DFT results

La<sub>4</sub>Ga<sub>2</sub>Sn<sub>5</sub> (P2/m)
functional: r2SCAN+rVV10
magnetization M: 0.00 μ_B/atom

Hg<sub>2</sub>BeTe<sub>3</sub> (Cc)
functional: r2SCAN+rVV10
ρ<sub>calc</sub>: 7.35 g/cm³
energy relative to competing phases: 17 meV/atom
cohesive energy (E<sub>coh</sub>): 2.39 eV per atom

Sr3Al2O6 (R-3)
functional: HSE06
remark: without LO-TO splitting
ω<sub>max</sub>(Γ): 908 cm^-1

La<sub>2</sub>SnO<sub>5</sub> (Pnma)
functional: Boltzmann equation in r2SCAN
mean phonon Γ/ω at 300 K (r2SCAN BTE): 8.35 %

(001)-oriented 3C-SrIrO<sub>3</sub> surface
functional: r²SCAN
work function φ: 3.36 eV
expt.: SrIrO3 (orthorhombic perovskite, Pnma): work function = 5.3 eV (film, XPS secondary electron cut-off)

Li2HgSiO4 (I-42m)
functional: HSE06
computed minimum direct band gap: 3.82 eV
computed energy gap including spin-orbit interaction: 2.77 eV
ρ<sub>calc</sub>: 5.71 g/cm³
energy relative to competing phases: 20 meV/atom

Cu<sub>2</sub>CdIn<sub>2</sub>Se<sub>5</sub> (C222<sub>1</sub>)
functional: HSE06
computed energy gap: 0.82 eV

Ag<sub>2</sub>CdSiSe<sub>2</sub>S<sub>2</sub> (Pc)
functional: r²SCAN
computed energy gap: 1.53 eV

K<sub>4</sub>ThO<sub>4</sub> (P-1)
functional: r²SCAN
bulk modulus B: 30 GPa

K<sub>2</sub>Mg<sub>3</sub>S<sub>4</sub> (P2/c), element: K
functional: a learned potential, harmonic, on a structure that the potential relaxed and DFT didn't
frequency of the softest zone-centre optic mode with a machine-learning interatomic potential (negative when imaginary): 48 cm^-1
MLIP highest zone-center phonon frequency without the non-analytical correction: 429 cm^-1
minimum phonon frequency over cell-doubling q-points with a machine-learned interatomic potential (negative values denote imaginary frequencies): 12 cm^-1
imaginary soft-mode frequency from an ML potential (most negative value, 0 if none): 0 cm^-1
highest phonon wavenumber calculated with a machine-learning force field: 448 cm^-1
MLIP-predicted mean phonon wavenumber: 210 cm^-1

(01-15)-oriented ZnGaSbTe surface (R3m)
functional: r2SCAN+rVV10
remark: may be polar
surface energy per unit area: 0.72 J/m²

SnTeS (P21/c)
functional: r2SCAN+rVV10
G: 8 GPa
Young modulus: 20 GPa

NiFe2O4 (P4122), temperature: 300, mass of: Ni, mass: 180.0
functional: Boltzmann equation in r2SCAN+U, with Ni's mass set to 180
remark: without scattering by spins
r2SCAN+U phonon thermal conductivity in the b direction at 300 K from the Boltzmann transport equation with one element's atomic mass changed: 17.08 W m⁻¹ K⁻¹
r²SCAN+U Boltzmann transport lattice thermal conductivity κ<sub>lat</sub> along c at 300 K with one element assigned a different mass: 17.97 W m⁻¹ K⁻¹

Cu<sub>2</sub>ZnSiTe<sub>4</sub> (I-4)
functional: r2SCAN+rVV10
ρ<sub>calc</sub>: 5.80 g/cm³
energy relative to competing phases: 8 meV/atom
cohesive energy (E<sub>coh</sub>): 3.31 eV per atom
expt.: Cu2ZnSiTe4 (stannite, I-42m): density = 5.77 g/cm³ (300 K, X-ray)

Mn3GaC (Pm-3m)
functional: r²SCAN
G: 69 GPa
Young modulus: 173 GPa

Mg3IrO6 (R-3), (01-12) surface
functional: r²SCAN
surface energy per unit area: 1.24 J/m²

ordered Mg<sub>0.25</sub>Cd<sub>0.75</sub>S (P-43m)
functional: r²SCAN
bulk modulus B: 60 GPa

chalcopyrite magnesium germanium diarsenide, temperature: 300
functional: Boltzmann equation in the hybrid HSE06
mean phonon thermal conductivity at 300 K from Boltzmann transport with the HSE06 hybrid functional: 15.74 W m⁻¹ K⁻¹
lattice contribution to the thermal conductivity at 300 K, minimized over direction (Boltzmann equation, HSE06 hybrid functional): 15.04 W m⁻¹ K⁻¹
κ<sub>ph</sub> anisotropy ratio (max/min, 300 K, HSE06-BTE): 1.14
average phonon linewidth as a percentage of frequency at 300 K from a BTE calculation at the HSE06 level: 0.61 %
wave-like tunneling fraction of κ<sub>L</sub> at 300 K from the Boltzmann transport equation with HSE06: 1.02 %

SiTeS (P2<sub>1</sub>/c), temperature: 600, bands: hse06, doping: 19
functional: Boltzmann transport at a constant relaxation time (r2SCAN's bands fitted to HSE06's, with spin-orbit coupling)
Seebeck coefficient at 600 K and an electron concentration of 10¹⁹ cm⁻³ in the constant relaxation time approximation: -465 uV/K
transport effective mass at an electron density of 10¹⁹ cm⁻³ and 600 K: 0.76 mₑ
n-type complexity factor N<sub>v</sub>*K* at 600 K and n = 10¹⁹ cm⁻³: 3.9
doping-optimized n-type power factor at 600 K for a 10 fs scattering time: 34.4 μW/(cm K²)
best-axis power factor S²σ at optimal electron doping at 600 K for a relaxation time of 10 fs: 51.0 μW/(cm K²)
n-type power factor anisotropy at 600 K (best-axis peak over worst-axis value at the same doping): 6.3

scheelite-type neodymium(III) arsenate
functional: r²SCAN
phonon thermal conductivity κ<sub>ph</sub> in the direction where it is highest, from the Boltzmann equation with r2SCAN at 300 K: 9.41 W m⁻¹ K⁻¹

KBa<sub>2</sub>Bi<sub>3</sub>O<sub>9</sub> (P-3m1)
functional: r²SCAN
magnetization M: 0.00 μ_B/atom

rock-salt zirconium monocarbide
functional: r2SCAN, from the optical spectrum
plasma frequency of the Drude term: 3.25 eV

Mg<sub>2</sub>Ga<sub>2</sub>Te<sub>5</sub> (P-3m1), bands: hse06, direction: fastest, kelvin: 300, field: 100, length: 50
functional: ensemble Monte Carlo (on r2SCAN's valleys corrected by HSE06)
maximum of the electron velocity–field curve: 1.34 10⁷ cm/s
field E at which electron v<sub>d</sub> reaches 90% of v<sub>max</sub>: 19 kV/cm
field E<sub>p</sub> at the maximum of the electron velocity-field characteristic: 26 kV/cm
(v<sub>peak</sub> − v<sub>d</sub>(2E_peak))/v<sub>peak</sub> for electrons: 23 %
electron drift velocity at 100 kV/cm: 0.82 10⁷ cm/s
average electron energy at 100 kV/cm: 0.481 eV

inverse trirutile Cr2WO6 (P42/mnm), temperature: 300
functional: Boltzmann equation in PBEsol
phonon ⟨Γ/ω⟩ at 300 K (PBEsol, BTE): 1.01 %
coherence fraction κ<sub>C</sub>/κ<sub>L</sub> at 300 K (PBEsol, BTE): 1.77 %

Ca<sub>3</sub>Ni<sub>6</sub>RuB<sub>2</sub> (R-3m)
functional: r²SCAN
enthalpy of formation: -0.26 eV per atom

BaBi2 (P21/m)
functional: r2SCAN+rVV10
G: 19 GPa
Young modulus: 47 GPa

SmMg2Ga4 (Immm), (112) surface
functional: r²SCAN
work function φ: 4.00 eV

MgSb4Te7 (P-3m1)
functional: r2SCAN+rVV10
average volume per atom: 31.8 Å³ per atom

CaMnC (P4/nmm)
functional: r²SCAN
maximum on-site magnetic moment: 1.88 μB
magnetization: 0.00 T
Fermi-level spin polarization magnitude: 0.00 %
ferromagnetic stabilization energy relative to the lowest competing magnetic order: -12 meV per magnetic atom

GdTaB<sub>4</sub> (Pbam)
functional: r2SCAN, with independent particles
imaginary part of the film's refractive index at 365 nm: 2.22
film n at 365 nm: 2.80

Li<sub>8</sub>CoO<sub>6</sub> (P6<sub>3</sub>cm)
functional: r2SCAN+U, with HSE06's ε∞
total (electronic + ionic) dielectric constant: 7.6

Y2S (P4/nmm)
functional: r²SCAN
root-mean-square Fermi speed ⟨v_F²⟩^(1/2): 4.26 10⁵ m/s
unscreened plasma frequency along a: 2.92 eV
intraband plasma frequency for b-axis polarisation: 2.92 eV
Drude plasma frequency for E ∥ c: 1.10 eV